First-principles data

tetragonal GeNb2 [I4/mcm, #140] | HSEsol | density of states within about 0.2 eV of the Fermi level: 0.465 states/eV per atom
tetragonal KP6Rb [I422, #97] | hybrid DFT (HSE06) | calculated band gap: 1.93 eV
SSeTa, freestanding sheet | DFT-PBEsol (remark: doubtful) | work function: 5.74 eV
rhombohedral AuK5P2 [R-3m, #166] | MACE-MPA-0 (machine-learned potential) | shear modulus (Hill average): 8.43 GPa | Young's modulus (Hill average): 22.36 GPa | elastic constant C11: 37.40 GPa | elastic constant C12: 18.32 GPa | elastic constant C13: 8.18 GPa | elastic constant C33: 48.49 GPa
rhombohedral BTO [R3m, #160] | RPA@r2SCAN | formation energy: -3.37 eV per atom [observed: BaTiO3 (P4mm): formation enthalpy -1659.8 kJ/mol (298 K)]
monoclinic Al4BaCaO8 [Pm, #6], (100) plane strained biaxially by -1.5% | HSE12 | onset of strong absorption (10 per μm): 7.548 eV | reflectance at 589 nm: 7.111 % | refractive index at 589 nm: 1.727 | extinction coefficient at 589 nm: 0.000 | refractive index at 193 nm: 1.928 | extinction coefficient at 193 nm: 0.000
rhombohedral SnSe2 (tin(IV) selenide) [R-3m, #166] | HSE06+D3(BJ) | calculated smallest direct gap: 1.619 eV [observed: SnSe2 (CdI2 type (C6), P-3m1): smallest direct gap 1.62 eV (direct transition, optical absorption)]
LiTiPtGa [F-43m] | DFT-PBEsol | refractive index at 193 nm: 1.081 | extinction coefficient at 193 nm: 2.461 | long-wavelength refractive index (mean over directions): 4.498 | birefringence (extraordinary less ordinary index): 0.000
dry ice (carbon dioxide), external pressure of 2 GPa | HSE06+D3 | volume: 13.0 Å³ per atom [observed: CO2 (Pa-3) at ambient pressure: volume 14.82 Å³/atom (150 K, diffraction)]
orthorhombic Al2BGaN4 [Imm2, #44] | mTASK | hole mass (harmonic mean over directions): 1.215 m_e
monoclinic AsSbSeTe2 [C2, #5] | DFT-PBEsol | density: 6.248 g/cm³ | mean distance to the nearest neighbour: 2.619 Å | lattice constant a: 10.28 Å | lattice constant b: 7.920 Å | lattice constant c: 7.186 Å | β of the conventional cell: 105.4 °
cubic Cu3S4Sb [P-43m, #215], (110) plane strained biaxially by -3% | DFT (r2SCAN) | volume: 20.5 Å³ per atom [observed: unstrained Cu3S4Sb (I-42m): volume 19.55 Å³/atom (diffraction)]
tetragonal AgHf4In3 [I4/mmm, #139], (100) plane strained biaxially by +3% | DFT (r2SCAN) | volume: 21.3 Å³ per atom
tetragonal AuCrZr2 [P4/mmm, #123] | AM05 | density of states within about 0.2 eV of the Fermi level: 0.991 states/eV per atom | mean Fermi velocity: 3.228 10⁵ m/s
MnFe [Cmmm] | HSE12s (remark: doubtful: the run may have ended in a false, metastable or unconverged electronic or spin state) | density of states within about 0.2 eV of the Fermi level: 0.291 states/eV per atom | spin polarisation near the Fermi level: -29.33 % | largest spin moment on one atom: 3.705 μB
ScZr2As [Cmcm] | MACE-MPA-0 (machine-learned potential) | shear modulus (Hill average): 40.45 GPa | Young's modulus (Hill average): 106.0 GPa | Poisson's ratio (Hill average): 0.310 | longitudinal speed of sound in a polycrystal: 4.964 km/s | transverse speed of sound in a polycrystal: 2.603 km/s | elastic Debye temperature: 314.1 K
monoclinic C6HBr2N3O6 [C2, #5] | HSE06+D3 | calculated smallest direct gap: 3.730 eV
orthorhombic C2Cl4N3P [Cmcm, #63], external pressure of 1.5 GPa | rVV10 | hole mass (harmonic mean over directions): 1.515 m_e
Ba3SrSn2O6 [P-3m1] | DFT (LDA) (remark: doubtful: it includes the strain energy of another functional's geometry) | formation energy: -2.60 eV per atom
Sc4P2SbAsO16 [Immm] | DFT (r2SCAN) | longest distance from Sb to its first shell of neighbours: 2.048 Å
monoclinic AlAs4In4P [Cm, #8] | DFT (r2SCAN) | mean electron effective mass: 0.05 electron masses
Sb4Te3 [R-3m], -0.75% biaxial strain in the (0001) plane | rev-vdW-DF2 | calculated band gap: 0.00 eV
cubic CaSiO3 perovskite [Pm-3m], -4.5% uniaxial strain along [001] | rigid-ion Morse (force field) | volume: 9.6 Å³ per atom [observed: unstrained CaSiO3 (P-1): volume 12.56 Å³/atom (diffraction)]
cubic CuBC4N4 (copper(I) tetracyanoborate) [P-43m, #215] | GW (G₀W₀@r2SCAN) | calculated smallest direct gap: 5.180 eV
orthorhombic Ag2Bi3In [Amm2, #38], (001) plane strained biaxially by +0.5% | DFT (r2SCAN) | longest distance from Bi to its first shell of neighbours: 3.586 Å
CaCd [Pnma], on the lattice of CaZn | DFT (r2SCAN) | bulk modulus: 53 GPa
BaAuP [P-6m2] | hybrid DFT (HSE06) | calculated band gap: 0.00 eV
tetragonal Ga2LiPSe2 [I-4m2, #119] | DFT-PBEsol | elastic constant C13: 33.63 GPa | elastic constant C33: 67.99 GPa | elastic constant C44: 19.45 GPa | median energy of the optical transitions: 4.863 eV | Poisson's ratio (Hill average): 0.300 | longitudinal speed of sound in a polycrystal: 4.364 km/s
Rb3VTe4 [I-43m] | DFT-PBEsol | volume: 40.0 Å³ per atom
trigonal PtS6SnZr [P3m1, #156], (0001) plane strained biaxially by +0.5% | HSE06+D3 | mean electron effective mass: 0.61 electron masses
Sc2Sn2O7 [Fd-3m] | r2SCAN0 | calculated band gap: 5.68 eV
tetragonal N5Ta4 [I4/m, #87], biaxially strained by -3% in the (100) plane, cell otherwise fixed | DFT-PBEsol | calculated band gap: 0.00 eV